- Ba$_6$Pt$_{11}$Si$_3$ [P3m1], without spin polarization: r2SCAN atomic volume 23 Å³ per atom
- CuPN$_2$ [Pna2$_1$]: r2SCANh atomic volume 10 Å³ per atom
- Hf$_2$V$_4$H$_{11}$ [R3]: r2SCAN atomic volume 7 Å³ per atom
- Fe$_3$OCl$_6$ [P-1]: r2SCAN+U+rVV10 atomic volume 21 Å³ per atom
- LiLu$_2$CuSe$_4$ [R-3m]: r2SCAN atomic volume 22 Å³ per atom
- Cd3Sb2 [P-1]: r2SCAN+rVV10 atomic volume 30 Å³ per atom
- MgPH2Br [Pmm2]: r2SCAN atomic volume 22 Å³ per atom
- RbPaF$_6$ [Cmme]: r2SCAN+rVV10 atomic volume 18 Å³ per atom [expt.: volume = 17.73 Å³/atom (diffraction)]